Computed values

Compound; Space group; Functional; Highest mode slope [cm-1/GPa]; Highest mode Gruneisen parameter; Least Gruneisen parameter of modes from 50 cm-1; Bulk modulus [GPa]; lab value
BaNi4O8; #166; r2SCAN+U; 3.0; 0.43; -0.11; 94; -
YCrO3; #62; r2SCAN+U; 5.2; 1.53; 0.44; 206; bulk modulus 208.4 GPa (synchrotron powder diffraction to 60 GPa)